Simulation summary

crystal	symmetry	expt.	method	remark	highest-frequency Γ mode without LO–TO splitting [1/cm]
CrCsO7V2	P2/c, No. 13	-	r2SCAN+U	without LO-TO splitting	1035
AlCTi3	Pm-3m, No. 221	-	r2SCAN meta-GGA	has imaginary modes; without LO-TO splitting	692
Ac2CN2S2	C2/m, No. 12	-	r2SCAN meta-GGA	without LO-TO splitting	2016
Cs2Pt3S4	Fmmm	-	r2SCAN+rVV10	without LO-TO splitting	392
B2 NdTl	-	-	r2SCAN meta-GGA	without LO-TO splitting	77
CdPdF6	R-3	-	r2SCAN meta-GGA	without LO-TO splitting	583
BiBrSe	Pnma, No. 62	BiBrSe (Pnma): highest zone-centre phonon = 180 cm⁻¹ (film, Raman)	r2SCAN+rVV10	without LO-TO splitting	191
NiAs-type IrSn	P63/mmc	-	r2SCAN meta-GGA	without LO-TO splitting	171